At the r²SCAN+SOC level, LaSc2Cu [P4mm] shows a cell volume per atom of 24 Å³ per atom. Experimentally, In2O3 (R-3c) has a volume of 12.61 Å³/atom (diffraction). According to SevenNet-l3i5 (machine-learned potential), In2O3 [P63/mmc] has a cell volume per atom of 14 Å³ per atom. At the sX-LDA level, AgCd2InSe4 [I-42m] shows a cell volume per atom of 28 Å³ per atom. At the GAM level, Pt2Pd2Zn [C2/m] shows a cell volume per atom of 16 Å³ per atom. Measurements on ZrGeO4 (I41/a) find a volume of 10.41 Å³/atom (diffraction). At the vdW-DF2 level, scheelite-type ZrGeO4 shows a cell volume per atom of 11 Å³ per atom. According to HISS, SnPAsO6 [P312] has a cell volume per atom of 11 Å³ per atom. At the PET-MAD-S 1.6 (machine-learned potential) level, CaYC4 [Cmmm] shows a cell volume per atom of 15 Å³ per atom. According to DFT-PBEsol, SnGeSSe [Pmmn] has a cell volume per atom of 23 Å³ per atom. At the DFT-PBEsol level, Mg2SnSiO6 [R3] shows a cell volume per atom of 10 Å³ per atom. According to DFT-r2SCAN, Pd2AuCu3 [P4/mmm] has a cell volume per atom of 14 Å³ per atom. At the DFT-r2SCAN level, LaRhPoO6 [P312] shows a cell volume per atom of 14 Å³ per atom. At the DFT (LDA) level, ScCuIn [P63/mmc] shows a cell volume per atom of 17 Å³ per atom.